First-principles data

## TiSiTe (space group P4/nmm)
r2SCAN+rVV10 results
occupied Te 5p band center relative to the Fermi level: -3.07 eV

## KGe2V3O9 (space group P63/mmc)
r2SCAN+U results
valence-band separation Ev1 − Ev2 within the VBM spin channel: 0.00 eV

## LaWN3 (space group P4mm)
DFT-r2SCAN results
calculated energy gap including spin-orbit interaction: 0.00 eV
lab value: LaWN3 (R3c): band gap 1.2 eV (powder)

## C₄H₂₀MnN₄Te₂ (space group C2/c)
r2SCAN+rVV10 results
Vzz(Mn): 5.05 ×10²¹ V/m²
asymmetry parameter of the electric field gradient at Mn: 0.13
magnitude of the Mn quadrupole coupling constant: 40.3 MHz
position of the highest-frequency peak in the manganese NQR spectrum: 12.1 MHz
Vzz(Te): 82.3 ×10²¹ V/m²
asymmetry parameter of the electric field gradient at Te: 0.08